- Nb3W4Mo (space group Cmm2): GGA-PBEsol density of states within about 0.2 eV of the Fermi level 0.629 states/eV per atom
- AlN (aluminum nitride) (space group P-6m2): PBEsol+D3(BJ) (remark: doubtful: it includes the strain energy of another functional's geometry) formation energy -0.78 eV per atom [expt.: AlN (P63mc): formation enthalpy = -76.5 kcal/mol, or -1.66 eV/atom (298 K)]
- B27 iron monoboride, ferromagnetic: GGA-PBE net magnetic moment 0.58 μB per atom [expt.: FeB (Pnma): saturation moment per atom = 0.549 μB (powder, magnetometry)]
- Ge9Sn2Si (space group Cm), under uniaxial strain of -0.75% in the [001] direction: SevenNet-l3i5 (machine-learned potential) volume 25.1 Å³ per atom
- NiSi2 (nickel disilicide) (space group Fm-3m), under uniaxial strain of +3% in the [001] direction: rSCAN density of states within about 0.2 eV of the Fermi level 0.271 states/eV per atom, mean Fermi velocity 7.157 10⁵ m/s
- Ga3PAs2 (space group Cc): GGA-PBEsol volume 21.8 Å³ per atom
- PtPdSi2 (space group Pmn21), +1% uniaxial strain along [100], other dimensions held: GGA-PBEsol mean distance to the nearest neighbour 2.425 Å, shortest distance from Pt to its first shell of neighbours 2.435 Å, longest distance from Pt to its first shell of neighbours 2.904 Å
- CoAg (space group P63/mmc): PET-OMat-S (machine-learned potential) (remark: without LO-TO splitting) highest zone-center phonon frequency 215 cm⁻¹
- HfSn3Se6S2, 2D sheet, strained -1.5% along both in-plane axes: r²SCAN (remark: doubtful) hole mass (harmonic mean over directions) 0.548 m_e
- ordered Sn0.25Si0.75 (space group P-4m2), in the unit cell of GeSi3: PET-OMat-S (machine-learned potential) bulk modulus 113 GPa
- Ga4NPAs2 (space group P-42m): GGA-PBEsol volume 18.8 Å³ per atom
- PtS2 (space group P-3m1): vdW-DF-cx volume 17.3 Å³ per atom [expt.: volume = 18.26 Å³/atom (diffraction)]
- orthorhombic sodium tantalum oxide (space group Pnma), under an applied pressure of 8 GPa: GGA-PBEsol theoretical smallest direct gap 2.945 eV [expt.: NaTaO3 (orthorhombic perovskite, Pnma) at ambient pressure: band gap = 4.0 eV]
- ScZnInO4 (space group R3m), biaxial ε∥ = +2%, (0001) plane: GGA-PBE lattice constant a 3.506 Å, lattice constant c 26.42 Å, density 5.122 g/cm³, mean distance to the nearest neighbour 2.070 Å, shortest distance from Zn to its first shell of neighbours 1.996 Å, longest distance from Zn to its first shell of neighbours 2.089 Å
- NiCuAl2 (space group P3m1): EAM (force field) (remark: doubtful: it relaxed to a cell whose proportions differ from the given one's by over 8%) bulk modulus 79 GPa
- Pb2HfSnO6 (space group Pmm2), under uniaxial strain of -0.8% in the [100] direction: HSE06@PBE theoretical smallest direct gap 3.767 eV
- Ga2NI (space group P-6m2), in the unit cell of Ga2NBr: rVV10 density of states within about 0.2 eV of the Fermi level 0.200 states/eV per atom
- W3MoO12 (space group P4): AM05 (remark: doubtful: it includes the strain energy of another functional's geometry) formation energy -2.17 eV per atom
- Cd3S2Se (space group Cm), -2.25% biaxial strain in the (100) plane, other dimensions held: MACE-MPA-0 (machine-learned potential) energy relative to the unstrained cell 9.229 meV/atom, mean in-plane stress, positive in tension -2.503 GPa
- LiSbSe2 (space group Cm): DFT-LDA lattice constant a 5.617 Å, lattice constant b 5.614 Å, lattice constant c 5.653 Å, density 5.341 g/cm³, mean distance to the nearest neighbour 2.618 Å, β of the conventional cell 90.53 °
- MnS (space group I-4m2): PET-OMat-S (machine-learned potential) (remark: doubtful) volume 22.6 Å³ per atom [expt.: MnS (F-43m): volume = 21.95 Å³/atom (diffraction)]
- LuYAl2O6 (space group P4/mmm): HSE06@PBE theoretical smallest direct gap 5.510 eV
- TaMo2CN2 (space group Cm), +1.6% biaxial strain in the (100) plane: GGA-PBEsol density of states within about 0.2 eV of the Fermi level 0.298 states/eV per atom, energy relative to the unstrained cell 11.66 meV/atom, mean in-plane stress, positive in tension 11.18 GPa
- Sr3P2As4I4 (space group P3m1): PET-OMAD-S (machine-learned potential) (remark: doubtful: it relaxed to a cell whose proportions differ from the given one's by over 8%) lowest optical phonon at the zone centre (negative if imaginary) -74.76 cm⁻¹
- BaAu5 (space group P6/mmm): vdW-DF2 formation energy -0.55 eV per atom
- ordered Hf0.4Zr0.6O2 (space group R-3m), under an applied pressure of 2 GPa: GGA-PBE change in volume -0.808 %
- MgTiO3 (magnesium metatitanate) (space group R3m): PBEsol+U hole mass (harmonic mean over directions) 1.458 m_e
- GeSc2SeTe3 (space group Imm2), +1.6% uniaxial strain along [010]: r²SCAN theoretical smallest direct gap 0.636 eV
- In2GaAlO6 (space group Cm), biaxial ε∥ = -2%, (001) plane: SevenNet-l3i5+D3(BJ) (machine-learned potential) volume 11.6 Å³ per atom
- Sc2Ge2Te5 (space group P-3m1), biaxial ε∥ = -0.75%, (0001) plane: rev-vdW-DF2 volume 28.3 Å³ per atom
- ordered Zr0.5Hf0.5O2 (space group I-4m2), biaxial ε∥ = +1.5%, (001) plane: r²SCAN (remark: doubtful) hole mass (harmonic mean over directions) 2.148 m_e
- TiMo (space group R-3m): r²SCAN lattice constant a 3.039 Å, lattice constant c 12.15 Å, density 7.373 g/cm³, mean distance to the nearest neighbour 2.679 Å, shortest distance from Mo to its first shell of neighbours 2.679 Å, longest distance from Mo to its first shell of neighbours 3.039 Å